First-principles data

Formula & Space group & Case & expt. & Theory & Remark & Result \\
\hline
Ti₅Si₃C & P6₃/mcm, No. 193 & - & - & RPBE & −0.57 eV and −0.60 eV on other faces & RPBE ΔE_ads(*H) -0.81 eV \\
cubic antiperovskite Ba₃SnO & - & - & volume = 32.34 Å³/atom (diffraction) & DFT-r2SCAN & - & cell volume per atom 32.7 Å3/atom \\
α-sodium monouranate & - & (100) facet & - & DFT-r2SCAN & - & surface energy per unit area 0.58 J m-2 \\
Ho2RuIr3 & P63/mmc & (0001) surface & - & DFT-r2SCAN & - & surface energy per unit area 2.32 J m-2 \\
Co₂MnAl & Fm-3m, No. 225 & - & - & DFT-r2SCAN & - & RMS Fermi velocity v_F,rms 2.36 10⁵ m/s; plasma frequency ω_p along a 2.24 eV; intraband plasma frequency for b-axis polarisation 2.24 eV; plasma frequency along the c axis 2.24 eV \\
potassium chromite & P6₃/mmc, No. 194 & - & - & DFT-HSE06 & - & computed smallest direct gap 4.98 eV \\
Pb₂TeSe & R-3m, No. 166 & - & - & the study of doping limits (r2SCAN+rVV10, against HSE06's band edges) & - & n-type doping limit below the CBM -0.09 eV; E_pin(p-type) − E_VBM -0.27 eV \\
RaSr(O₂)₂ & C2/m, No. 12 & - & - & r2SCAN+rVV10 & - & particle elongation (Gibbs–Wulff construction) 1.04; flatness of the equilibrium crystal habit 1.24; area fraction of the dominant facet family in the Wulff shape 39 %; Wulff-averaged surface energy 0.55 J m-2; 5 nm particle formation energy -1.956 eV/atom \\